| Compound | Space group | Case | Functional | Remark | Result | lab value |
|---|---|---|---|---|---|---|
| Ge5Si | P3m1, #156 | biaxial ε∥ = +0.75%, (11-20) plane | rSCAN | - | calculated smallest direct gap 0.548 eV | - |
| PbSnO2 | - | atomically thin sheet, biaxial strain ε∥ = +3.2% | LDA | - | hole mass (harmonic mean over directions) 3.661 m_e | - |
| V2O3F | C2/m, #12 | - | PBE+U | - | magnetic moment 0.50 μB per atom | - |
| CuAu-ordered InGaP2 | P-4m2, #115 | - | SevenNet-l3i5 (machine-learned potential) | - | formation energy -0.31 eV per atom | - |
| LuPdIn | P-62m | +1% biaxial strain in the (0001) plane | r2SCAN | - | strain normal to the (0001) plane -1.149 % | - |
| CdZn5O6 | Cm, #8 | -1% uniaxial strain parallel to [100] | PBE | - | calculated band gap 0.45 eV | - |
| Ni3Ag | Fm-3m, #225 | - | LAK | - | density of states within about 0.2 eV of the Fermi level 0.955 states/eV per atom; mean Fermi velocity 2.806 10⁵ m/s; spin polarisation near the Fermi level -72.25 %; largest spin moment on one atom 0.842 μB | - |
| trigonal Se | - | - | PBE+D3(BJ) | - | volume 24.4 Å³ per atom | volume = 26.10 Å³/atom (diffraction) |
| Pt5TlSi | P4/mmm | +2.25% biaxial strain in the (001) plane, other dimensions held | PBE+rVV10L | - | calculated band gap 0.00 eV | - |
| SiSn | Pmma | -0.8% biaxial strain in the (001) plane | PET-MAD-S 1.6 (machine-learned potential) | - | lowest optical phonon at the zone centre (negative if imaginary) 77.35 cm⁻¹ | - |
| Pb3ZrTi2O9 | Pmm2, #25 | biaxial ε∥ = -1%, (001) plane | r2SCAN | - | lattice constant a 3.942 Å; lattice constant b 11.72 Å; lattice constant c 4.412 Å; density 7.760 g/cm³; mean distance to the nearest neighbour 2.018 Å; shortest distance from O to its first shell of neighbours 1.758 Å | - |
| SnGeSi2O8 | Cmm2, #35 | - | AM05 | - | calculated band gap 1.89 eV | - |
| InBN2 | P-6m2, #187 | - | LDA+SOC | - | calculated band gap 0.00 eV | - |
| ZrRuSi | P-62m, #189 | [1-100], [11-20] shear strain component = +6.75% | PBEsol | - | density of states within about 0.2 eV of the Fermi level 0.457 states/eV per atom; energy relative to the unstrained cell 25.70 meV/atom; shear stress 7.676 GPa | - |
| ZnSiO3 | C2/m, #12 | -1.5% uniaxial strain parallel to [010] | PET-OMat-S (machine-learned potential) | - | volume 9.7 Å³ per atom | unstrained ZnSiO3 (C2/c): volume = 11.05 Å³/atom (diffraction) |
| Pb2TiSnO6 | P4mm, #99 | - | PBEsol | without LO-TO splitting | highest zone-center phonon 730 cm⁻¹ | - |
| Hf3ZrO8 | P-43m | - | PBE | without LO-TO splitting | highest zone-center phonon 710 cm⁻¹ | - |
| AgTlAsCl | P3m1, #156 | under an applied pressure of 2 GPa | LDA | - | volume 26.6 Å³ per atom | - |
| B2NP | R3m | -0.75% biaxial strain in the (0001) plane | PBE | - | lattice constant a 2.892 Å; lattice constant c 14.49 Å; density 3.159 g/cm³; mean distance to the nearest neighbour 1.689 Å; shortest distance from P to its first shell of neighbours 1.846 Å; longest distance from P to its first shell of neighbours 1.967 Å | - |
| 3R-NbSe2 | - | - | LDA (VWN) | - | density of states within about 0.2 eV of the Fermi level 0.876 states/eV per atom; mean Fermi velocity 2.610 10⁵ m/s | - |
| CoTi | Pm-3m, #221 | - | r²SCAN+rVV10 | - | density of states within about 0.2 eV of the Fermi level 0.605 states/eV per atom; mean Fermi velocity 4.339 10⁵ m/s; spin polarisation near the Fermi level 65.95 %; largest spin moment on one atom 1.297 μB | - |
| Ba2CuO2Cl | R-3m, #166 | (0001)-plane biaxial strain: +2%, cell clamped out of plane | PBEsol | - | calculated smallest direct gap 2.251 eV | - |
| AlGa3O6 | Cm, #8 | +2% uniaxial strain parallel to [001] | HSE06@PBE | - | calculated band gap 4.05 eV | Al0.5Ga1.5O3 (alloy, monoclinic beta, C2/m): band gap = 5.15 eV (film, XPS energy loss onset) |
| Ga6NAs5 | P3m1, #156 | - | MACE-MPA-0+D3(BJ) (machine-learned potential) | without LO-TO splitting | highest zone-center phonon 541 cm⁻¹ | - |